Computed values

Compound & Space group & Case & Theory & Remark & Result & measured \\
\hline
Ba4CaSe5 & R-3m & +2.25% shear strain between [0001] and [1-100] & r2SCAN & - & min. optical phonon freq. at Γ (imag. as negative) 39.97 1/cm & - \\
rhombohedral Al₅N₂As₂Sb & R3m, no. 160 & - & HSE06 & - & formation energy from the elements -0.35 eV atom⁻¹ & - \\
ZnCuSb2 & Amm2 & - & PET-OMat-S (machine-learned potential) & - & min. optical phonon freq. at Γ (imag. as negative) 69.89 1/cm & - \\
tetragonal SrTiNiAs₂ & I-4m2, no. 119 & - & HSE06 & - & formation energy from the elements -1.00 eV atom⁻¹ & - \\
orthorhombic Sr₂ZnO₃ & Immm, no. 71 & - & PBEsol & - & min. optical phonon freq. at Γ (imag. as negative) -93.48 1/cm & - \\
tetragonal CaCoMnGe₂ & I-4m2, no. 119 & (001) plane strained biaxially by +0.5% & r2SCAN & - & V/N 17.8 Å^3/atom & - \\
MgZnO2 & Pmmn & at 4 GPa & PBEsol & - & V/N 9.3 Å^3/atom & - \\
monoclinic BiInSb₂S₆ & Cm, no. 8 & - & r²SCAN+D3(BJ) & - & mass per unit volume 5.144 g/cm³; mean NN distance 2.613 Å; unit-cell parameter a 18.64 Å; lattice parameter b 3.879 Å; lattice constant c 6.830 Å; cell angle beta (conventional cell) 96.74 deg & - \\
orthorhombic HgCd₄Se₄Te & Imm2, no. 44 & - & LDA & - & compression modulus 54 GPa & - \\
orthorhombic ZrRhNiCu & Pmmm, no. 47 & +4.5% uniaxial deformation along [001] & r2SCAN & - & near-Fermi-level density of states (DOS, window half-width ≈ 0.2 eV) 0.188 states/eV per atom; average Fermi velocity 4.076 10⁵ m/s; strain energy per atom 15.08 meV/atom; stress along the uniaxial loading direction (positive for tension) 7.948 GPa & - \\
rhombohedral Mg₃In₂O₆ & R3m, no. 160 & - & evGW0@r²SCAN & - & calculated band gap 3.15 eV & - \\
tetragonal HfS & I4₁md, no. 109 & - & HSE06 & - & calculated band gap 0.31 eV & - \\
TiSn3O8 & C222 & - & LAK & doubtful: it includes the strain energy of another functional's geometry & excess enthalpy over a mechanical mixture of I41/amd TiO₂ and I41/amd SnO₂ 13.04 meV/atom & - \\
orthorhombic Cd₂HgZnSTe₃ & Amm2, no. 38 & - & PBEsol & without LO-TO splitting & highest Γ-point phonon frequency 240 1/cm & - \\
ZrTiO4 & I41md & - & PBEsol & - & calculated direct band gap 2.545 eV & ZrTiO4 (alloy, Pbcn): band gap = 3.65 eV (diffuse reflectance at room temperature) \\
CaSc2Se4 & I422 & - & r2SCAN & - & mass per unit volume 3.829 g/cm³; mean NN distance 2.674 Å; unit-cell parameter a 7.536 Å; lattice constant c 6.810 Å; average distance from the Sc site to its 4 nearest neighbors 2.579 Å & - \\
V2Ir3Ga & P4/mmm & - & PBEsol+DMFT & - & maximum dynamically screened moment of a d shell in the paramagnetic state 0.313 μ_B; maximum short-time (τ = 0) d-shell moment 1.861 μ_B; quasiparticle mass enhancement 1.255 & - \\
monoclinic Si₂O₃ & P2₁/c, no. 14 & - & ωB97X & - & calculated direct band gap 6.674 eV & - \\
orthorhombic PdSi₂P₃ & Imm2, no. 44 & - & r2SCAN & - & calculated band gap 0.00 eV & - \\
orthorhombic NaGaSeTe & I2₁2₁2₁, no. 24 & - & r2SCAN & - & ε(0) 9.2 & - \\
ScAlCO & R-3m & - & HSE06 & - & unit-cell parameter a 3.265 Å; lattice constant c 30.03 Å; mass per unit volume 3.592 g/cm³; mean NN distance 1.988 Å & a = 3.26, c = 30.116 Å (293 K, X-ray diffraction) \\
triclinic Pb₂HfZrO₆ & P1, no. 1 & 1.5 GPa & PET-OMat-S (machine-learned potential) & - & V/N 14.5 Å^3/atom & - \\
rhombohedral AlB₃N₃P & R3m, no. 160 & - & GFN1-xTB (tight binding) & - & V/N 8.8 Å^3/atom & - \\
trigonal Cd₃Hg₂Zn₃S₈ & P3m1, no. 156 & (0001) plane strained biaxially by -3% & HSE06 & - & calculated direct band gap 1.488 eV; strain energy per atom 14.35 meV/atom; average of the two in-plane principal stresses (tension taken as positive) -3.341 GPa & - \\
Y2PtGe & Amm2 & - & PET-OMat-S (machine-learned potential) & - & compression modulus 91 GPa & - \\
half-Heusler TiIrSb & - & +2.4% uniaxial deformation along [110] & LDA & - & calculated direct band gap 1.573 eV & unstrained TiIrSb (F-43m): smallest direct gap = 2.4 eV (powder, diffuse reflectance) \\
cubic HfPdNiGa & F-43m, no. 216 & - & r²SCAN+rVV10 & - & near-Fermi-level density of states (DOS, window half-width ≈ 0.2 eV) 0.595 states/eV per atom; average Fermi velocity 4.169 10⁵ m/s & - \\
rhombohedral Cd₄ZnS₄Se & R3m, no. 160 & - & r2SCAN & - & V/N 24.8 Å^3/atom & - \\
RbHS & Cmcm & -1% biaxial strain in the (001) plane & RS-DDH & - & calculated direct band gap 5.654 eV & - \\
YAgSe2 & C2/m & -1% biaxial strain in the (010) plane & PBEsol & - & V/N 24.5 Å^3/atom & - \\
In2Al3GaP4Sb2 & Cm & - & r2SCAN & - & formation energy from the elements -0.37 eV atom⁻¹ & - \\
tetragonal MnCd₃Se₄ & P-42m, no. 111 & - & HISS & - & electron effective mass 0.16 m_e & - \\